Calculated properties

When BaBiS2F (space group P4/nmm, no. 129) is calculated with PBE0@PBE (remark: doubtful: the k-points may have missed a band edge, or a crossing of bands), the calculated minimum direct energy gap is 1.970 eV. When TiZr2S4Se2 (space group P-3m1, no. 164) is calculated with HSEsol (remark: doubtful: the step to a band edge, which was taken from another method's bands, may not hold here), the calculated minimum direct energy gap is 0.661 eV. When LiNbO3 (space group P4mm) is calculated with GW (G₀W₀@PBE), the calculated minimum direct energy gap is 4.217 eV. In experiments on LiNbO3 (R3c), the smallest direct gap is 4.12 eV (optical absorption). When LaH2F (space group P6/mmm, no. 191) is calculated with PBE, the calculated minimum direct energy gap is 2.485 eV. We ran HSE06 on Cd6S5Se (space group P3m1, no. 156) and found that its calculated minimum direct energy gap is 1.772 eV. We ran HSEsol on zinc blende SiGe (space group F-43m, no. 216) and found that its calculated minimum direct energy gap is 2.188 eV. When InGa2N3 (space group Cm, no. 8) (-3% uniaxial strain along [010]) is calculated with GLLB-SC, the calculated minimum direct energy gap is 1.420 eV. We ran PBEsol on a two-dimensional crystal of ScSb3Se4Te2 and found that its calculated minimum direct energy gap is 1.127 eV. We ran PBE0@PBE on InGa3Se3S (space group P3m1, no. 156) and found that its calculated minimum direct energy gap is 1.966 eV. When KLaTi2O6 (space group P4/mmm) (+2.4% biaxial strain in the (001) plane) is calculated with GW (G₀W₀@PBEsol), the calculated minimum direct energy gap is 3.489 eV. We ran HSE06 on AsI3 (space group P-31m) and found that its calculated minimum direct energy gap is 2.549 eV. We ran PBE+U on BaCaTi2O6 (space group P4/mmm, no. 123) (on the lattice of BaSrTi2O6) and found that its calculated minimum direct energy gap is 2.560 eV. We ran r2SCANh on 2H-SnS2 (space group P-3m1, no. 164) and found that its calculated minimum direct energy gap is 2.740 eV. In experiments on it, the smallest direct gap is 2.88 eV (optical measurement). When a two-dimensional crystal of Ti2S3Se is calculated with HSE06, the calculated minimum direct energy gap is 1.222 eV. We ran HSE06 on B1 MgSe and found that its calculated minimum direct energy gap is 3.612 eV. When MgSe (zinc blende, F-43m) is measured, the band gap is 4.05 eV (300 K). We ran AM05 on LaLuO3 (space group P-3m1) and found that its calculated minimum direct energy gap is 4.001 eV. When LaLuO3 (perovskite, Pnma) is measured, the optical gap is 5.6 eV.